First-principles data

Formula & Symmetry & System & Method & Remark & Result & measured \\
\hline
Al2 Ni1 Ru1 & P4/mmm, no. 123 & -0.8% uniaxial strain along [001] & DFT-PBE & - & density of states within about 0.2 eV of the Fermi energy 0.352 states/eV per atom; mean Fermi speed 5.302 10⁵ m/s; E$_{strain}$ 0.689 meV per atom; uniaxial stress σ (positive in tension) -2.091 GPa & - \\
Ag1 Co2 Ir1 & Pmm2, no. 25 & - & DFT (LDA) & - & density of states within about 0.2 eV of the Fermi energy 1.177 states/eV per atom; mean Fermi speed 2.295 10⁵ m/s; electron spin polarization in an energy window around E$_F$ -36.55 %; largest on-site spin moment 1.731 μB & - \\
FePd & R-3m & - & DFT-PBEsol & - & density of states within about 0.2 eV of the Fermi energy 0.843 states/eV per atom; electron spin polarization in an energy window around E$_F$ -67.13 %; largest on-site spin moment 2.864 μB & FePd (P4/mmm): ordered moment 3.01 μB (for Fe, extrapolated from room temperature to 0 K, by neutron diffraction) \\
Ag & Im-3m & - & revPBE & doubtful & density of states within about 0.2 eV of the Fermi energy 0.284 states/eV per atom & - \\
Co1 Fe1 Pd1 & P3m1, no. 156 & -2% uniaxial strain along [0001] & AM05 & - & density of states within about 0.2 eV of the Fermi energy 1.163 states/eV per atom; mean Fermi speed 2.447 10⁵ m/s; electron spin polarization in an energy window around E$_F$ -70.91 %; largest on-site spin moment 2.706 μB & - \\
C4 Mo1 Nb1 Ta2 & C2/m, no. 12 & +1.5% biaxial strain in the (100) plane, other dimensions held & TPSS & - & density of states within about 0.2 eV of the Fermi energy 0.315 states/eV per atom & - \\
Ta2MoVC4 & C2/m & +2% biaxial strain in the (001) plane & DFT-PBE & - & density of states within about 0.2 eV of the Fermi energy 0.410 states/eV per atom; E$_{strain}$ 16.69 meV per atom; mean biaxial stress (tension positive) 12.32 GPa & - \\
Si2 Ta1 Ti1 & Immm, no. 71 & +1% biaxial strain in the (010) plane & DFT (LDA) & - & density of states within about 0.2 eV of the Fermi energy 0.515 states/eV per atom; mean Fermi speed 5.312 10⁵ m/s & - \\
Ca1 Pd5 & P6/mmm, no. 191 & - & DFT-PBEsol & - & density of states within about 0.2 eV of the Fermi energy 0.835 states/eV per atom & - \\
Mo1 Si4 Ti2 V1 & Pmm2, no. 25 & +3% biaxial strain in the (010) plane & DFT-PBE & - & density of states within about 0.2 eV of the Fermi energy 0.721 states/eV per atom; E$_{strain}$ 15.26 meV per atom; mean biaxial stress (tension positive) 4.824 GPa & - \\
Ag2 Al2 Au3 Cu2 & P3m1, no. 156 & - & r²SCAN+D3(BJ) & - & density of states within about 0.2 eV of the Fermi energy 0.265 states/eV per atom & - \\
Os1 Ta2 V1 & Fm$\bar{3}$m, no. 225 & - & DFT-PBE & - & density of states within about 0.2 eV of the Fermi energy 0.631 states/eV per atom; mean Fermi speed 4.503 10⁵ m/s; modulus of rigidity (Hill average) 98.07 GPa; E$_{VRH}$ 259.9 GPa; c$_{11}$ 405.8 GPa; c$_{12}$ 168.9 GPa & - \\
Al1 Co1 Cu1 Ni1 & P4mm, no. 99 & on the lattice of PtNiCuAl & SCAN & - & density of states within about 0.2 eV of the Fermi energy 0.578 states/eV per atom; mean Fermi speed 4.184 10⁵ m/s; electron spin polarization in an energy window around E$_F$ -28.73 %; largest on-site spin moment 1.834 μB & - \\
Nb1 S2 & - & 2D slab & GFN1-xTB (tight binding) & - & density of states within about 0.2 eV of the Fermi energy 1.171 states/eV per atom & - \\
VWSe4 & P-6m2 & - & DFT-PBE & - & density of states within about 0.2 eV of the Fermi energy 0.216 states/eV per atom; electron spin polarization in an energy window around E$_F$ -31.43 %; largest on-site spin moment 1.158 μB & - \\
L12 PtNi$_3$ & - & - & SCAN & - & density of states within about 0.2 eV of the Fermi energy 1.194 states/eV per atom; mean Fermi speed 2.871 10⁵ m/s; electron spin polarization in an energy window around E$_F$ -73.52 %; largest on-site spin moment 0.926 μB & - \\